Simulation summary

DFT-PBEsol gives SnPF [P-6m2, hexagonal] a ΔH<sub>f</sub> of -0.60 eV per atom.

Experiment gives unstrained ZrO2 (P42/nmc) a = 3.599, c = 5.159 Å (powder X-ray diffraction). Experiment gives unstrained ZrO2 (tetragonal, P42/nmc) a density of 6.1 g/cm³ (high-temperature form). DFT-PBE gives t-ZrO<sub>2</sub> (-0.5% uniaxial strain along [001]) a lattice parameter along the a axis of 3.613 Å, a c lattice constant of 5.240 Å, a density ρ of 5.984 g/cc, an average nearest-neighbor distance ⟨d<sub>NN</sub>⟩ of 2.073 Å, a shortest O nearest-neighbour distance of 2.073 Å and a largest O–ligand distance in the first coordination shell of 2.073 Å.

MACE-MPA-0 (machine-learned potential) gives SrSnO3 [P4/mbm] a ΔE relative to Pm-3m of -28.48 meV atom⁻¹.

rev-vdW-DF2 predicts that ZnGeO<sub>2</sub> [Cmc2<sub>1</sub>, orthorhombic] (at 3 GPa) has a cell volume per atom of 11.5 Å³ per atom.

GW (G0W0@PBE) gives TaSbO5 [Pm] (+1.6% biaxial strain in the (100) plane) a calculated bandgap energy of 2.96 eV.

PET-OMat-S (machine-learned potential) predicts that ZnPbSSe [P-6m2, hexagonal] (remark: doubtful: it includes the strain energy of another functional's geometry) has a ΔH<sub>f</sub> of -0.41 eV per atom.

PBE+D3(BJ) predicts that BiSb<sub>3</sub>SeTe<sub>5</sub> [R3m, rhombohedral] (-2% biaxial strain in the (0001) plane) has a strain perpendicular to the (0001) plane of 2.253 %.

revPBE predicts that AlFeLa<sub>2</sub>O<sub>6</sub> [R-3, rhombohedral] (remark: not the ground state) has a maximum spin magnetic moment on a single atom of 3.969 Bohr magnetons.